compound	space group	functional	remark	result	measured
Hg₂SnS₃	P3̄m1, trigonal	DFT-PBEsol	-	volumetric mass density 8.064 g/cm3; mean nearest-neighbour (NN) spacing 2.752 Å; a 3.935 Å; cell parameter along the c axis 9.459 Å; mean Hg-site bond distance (CN = 6) 2.760 Å	-
Au₂As	Fd3̄m, cubic	DFT-PBEsol	-	volumetric mass density 13.78 g/cm3; mean nearest-neighbour (NN) spacing 2.869 Å; a 7.674 Å; mean As-site bond distance (CN = 16) 3.217 Å	-
gadolinium cuprate (Gd₂CuO₄)	I4/mmm, tetragonal	DFT-PBEsol	-	volumetric mass density 8.372 g/cm3; mean nearest-neighbour (NN) spacing 2.118 Å; a 3.858 Å; cell parameter along the c axis 11.78 Å; mean Gd-site bond distance (CN = 8) 2.438 Å	a = 3.892, c = 11.878 Å (295 K, X-ray diffraction)
MgAl	R3̄m, rhombohedral	DFT-PBE	-	volumetric mass density 2.177 g/cm3; mean nearest-neighbour (NN) spacing 2.990 Å; a 3.060 Å; cell parameter along the c axis 14.47 Å; mean Mg-site bond distance (CN = 12) 3.025 Å	-
CaMg4Sc	P-6m2	DFT-PBEsol	-	volumetric mass density 2.010 g/cm3; mean nearest-neighbour (NN) spacing 3.102 Å; a 6.003 Å; cell parameter along the c axis 9.646 Å; mean Sc-site bond distance (CN = 16) 3.526 Å	-
TiMnO₄	Cmmm, orthorhombic	DFT-PBEsol	-	volumetric mass density 4.732 g/cm3; mean nearest-neighbour (NN) spacing 1.896 Å; a 6.327 Å; unit cell dimension b 6.384 Å; cell parameter along the c axis 2.898 Å; mean Ti-site bond distance (CN = 6) 1.946 Å	-
TeCr₃O₈	Pm, monoclinic	DFT-PBE	-	volumetric mass density 4.889 g/cm3; mean nearest-neighbour (NN) spacing 1.917 Å; a 4.767 Å; unit cell dimension b 3.047 Å; cell parameter along the c axis 9.630 Å; ∠(a, c) of the conventional cell 91.99 °	-
Ga₅InN₆	P3m1, trigonal	DFT-PBE	-	volumetric mass density 6.089 g/cm3; mean nearest-neighbour (NN) spacing 1.979 Å; a 3.274 Å; cell parameter along the c axis 16.08 Å; mean In-site bond distance (CN = 4) 2.119 Å	-
WBiBr	P6̄m2, hexagonal	PBE+D3(BJ)	-	volumetric mass density 11.57 g/cm3; mean nearest-neighbour (NN) spacing 2.794 Å; a 3.251 Å; cell parameter along the c axis 14.82 Å; mean Bi-site bond distance (CN = 3) 2.907 Å	-
Pb₄SeTe₃	P3m1, trigonal	DFT-PBE	-	volumetric mass density 6.326 g/cm3; mean nearest-neighbour (NN) spacing 3.117 Å; a 5.461 Å; cell parameter along the c axis 13.12 Å; mean Pb-site bond distance (CN = 4) 3.156 Å	-
rock-salt chromium mononitride	Fm3̄m, cubic	DFT-PBE	not the ground state	volumetric mass density 6.116 g/cm3; mean nearest-neighbour (NN) spacing 2.077 Å; a 4.154 Å; mean Cr-site bond distance (CN = 6) 2.077 Å	density 6.12 g/cm³ (fcc), a = 4.14 Å (X-ray diffraction)
MnNbO₄	Cmmm, orthorhombic	DFT-PBE	not the ground state	volumetric mass density 5.021 g/cm3; mean nearest-neighbour (NN) spacing 1.965 Å; a 6.553 Å; unit cell dimension b 7.158 Å; cell parameter along the c axis 2.987 Å; mean Mn-site bond distance (CN = 6) 2.055 Å	MnNbO4 (rutile, P42/mnm): density 5.02 g/cm³ (293 K, pycnometry)